DFT results

GGA-PBE gives the Sr-Zr-Pt-Bi compound SrZrPt₂Bi₂ (R3m, #160) (+2.25% equibiaxial strain in (0001), other strain components zero) a density of states within about 0.2 eV of the Fermi level of 0.177 states/eV per atom, an energy relative to the unstrained cell of 14.39 meV/atom and a mean in-plane stress, positive in tension of 3.650 GPa.

SCAN predicts that ZrMoN₂ (zirconium molybdenum nitride) (P-6m2, #187) (-1% uniaxial strain parallel to [1-100]) has a density of states within about 0.2 eV of the Fermi level of 0.411 states/eV per atom and a mean Fermi velocity of 2.624 10⁵ m/s.

HSE03 gives an ultrathin sheet of Bi₂InSbTe₆ a calculated smallest direct gap of 1.148 eV.

GGA-PBE gives titanium mononitride (+2.4% isotropic strain within the (111) plane) a volume of 10 Å³/atom. In the lab, unstrained TiN (Fm-3m) shows a volume of 9.51 Å³/atom (diffraction).

SevenNet-l3i5 (machine-learned potential) gives FeNi (Pmmn) (remark: doubtful: it relaxed to a cell whose proportions differ from the given one's by over 8%) a volume of 11 Å³/atom. Experiment gives FeNi (P4/mmm) a volume of 11.49 Å³/atom (diffraction).

GGA-PBE predicts that a sheet of MoSeTe has an energy of formation of -0.5 eV/atom.

GGA-PBE predicts that Li₂NbBiO₆ (lithium niobium bismuth oxide) (R3, #146) has a density of 5.557 g/cm³, a mean distance to the nearest neighbour of 2.031 Å, a lattice constant a of 5.404 Å, a lattice constant c of 14.60 Å and a mean distance from the Bi site to its 6 nearest neighbours of 2.155 Å.

PBE+D3 gives In3GaTe4 (P3m1) (-3% biaxial strain in the (0001) plane) a hole mass (harmonic mean over directions) of 0.172 m_e, an energy relative to the unstrained cell of 12.41 meV/atom and a mean in-plane stress, positive in tension of -2.012 GPa.

PET-OMAD-S (machine-learned potential) gives Cd2ZnSeTe2 (P3m1) (-1.6% biaxial strain in the (10-10) plane) an energy relative to the unstrained cell of 3.431 meV/atom and a mean in-plane stress, positive in tension of -1.142 GPa.

HSE06@PBE predicts that GeSi3O8 (P2/m) has a calculated smallest direct gap of 5.901 eV.

GLLB-SC gives zinc(II) selenide (-2% isotropic strain within the (001) plane) a calculated smallest direct gap of 2.362 eV. When unstrained ZnSe (F-43m) is measured, the band gap is 2.82 eV.

WC gives the Li-Na-Hg-Pb compound Li₄Na₂HgPb (P4/mmm, #123) (-0.8% isotropic strain within the (001) plane) a density of states within about 0.2 eV of the Fermi level of 0.432 states/eV per atom.

HSE06@PBE predicts that GeSi₂N₄ (Pm, #6) has a calculated smallest direct gap of 5.146 eV.

GGA-PBE predicts that the Ca-Ag-Zn compound CaAgZn₂ (Fm-3m, #225) (remark: without LO-TO splitting) has a top optical phonon of 246 cm-1.

rSCAN predicts that HfGe₂SiO₈ (Imm2, #44) (at 4 gigapascals) has a mean electron mass of 0.34 m_e.

PET-OMat-S (machine-learned potential) predicts that InGaAl₄Sb₆ (indium gallium aluminum antimonide) (P3m1, #156) (remark: without LO-TO splitting) has a top optical phonon of 314 cm-1.

GGA-PBEsol gives LaLuAl₂O₆ (lanthanum lutetium aluminum oxide) (P-3m1, #164) (remark: without LO-TO splitting) a top optical phonon of 866 cm-1.

GGA-PBEsol gives the Al-Rh compound Al₂Rh (P4/mmm, #123) a calculated band gap of 0.0 eV.

vdW-DF-cx gives SnCuO₂ (tin copper oxide) (P4mm, #99) (remark: doubtful: it relaxed to a cell whose proportions differ from the given one's by over 8%) an energy of formation of -0.9 eV/atom.

PET-OMAD-S (machine-learned potential) gives Rb₄AgInH₈ (rubidium silver indium hydride) (Cmmm, #65) an energy of formation of 0.0 eV/atom.

PBE+D3(BJ) gives Mo₃VS₈ (molybdenum vanadium sulfide) (P-6m2, #187) a density of states within about 0.4 eV of the Fermi level of 0.154 states/eV per atom, a spin polarisation near the Fermi level of -23.17 % and a largest spin moment on one atom of 0.718 μB.

MACE-MPA-0 (machine-learned potential) gives BaCaRu₂O₆ (barium calcium ruthenium oxide) (P4/mmm, #123) an elastic constant C44 of 50.47 GPa.

GGA-PBE predicts that HInO₂ (Pmn2₁, #31) (-2.4% isotropic strain within the (001) plane) has a longest distance from H to its first shell of neighbours of 1.055 Å and a strain normal to the (001) plane of 1.968 %.

PET-OMAD-S (machine-learned potential) gives Ta2Hf2CN3 (P-6m2) an elastic constant C44 of 187.2 GPa, a Poisson's ratio (Hill average) of 0.268, a longitudinal speed of sound in a polycrystal of 5.843 km/s, a transverse speed of sound in a polycrystal of 3.288 km/s and an elastic Debye temperature of 486.4 K.